Calculated properties

| Formula | Symmetry | Theory | Volume [Å³ per atom] | experiment |
|---|---|---|---|---|
| Ta2AsP | Imm2 | PET-OMat-S (machine-learned potential) | 16.7 | - |
| sodium lithium bismuth oxide (NaLiBi2O6) | R32, No. 155 | WC | 12.9 | - |
| C3Ga2N6 | R-3c, No. 167 | PET-MAD-S 1.6 (machine-learned potential) | 11.2 | - |
| BN | F-43m | PET-MAD-S 1.6 (machine-learned potential) | 5.9 | volume 5.91 Å³/atom (diffraction) |
| Pb2S2SnTe | I4mm, No. 107 | PBE | 30.8 | - |
| indium aluminum gallium oxide (In2AlGaO6) | R3, No. 146 | PBEsol | 10.6 | - |
| InGaSb2 | Cm | r2SCAN | 25.6 | - |
| Ga2TeSe | P-3m1 | PBE+D3(BJ) | 27.2 | - |
| SiGe | Pmma | LDA | 20.6 | - |
| HfSe2Si2Zr | Imma, No. 74 | PET-OMAD-S+D3(BJ) (machine-learned potential) | 17.1 | - |
| Ti-W-Fe compound TiW3Fe8 | P3m1, No. 156 | EAM (force field) | 12.9 | - |
| Al-Cu compound AlCu | P-6m2, No. 187 | LDA | 12.8 | AlCu (C2/m): volume 14.03 Å³/atom (diffraction) |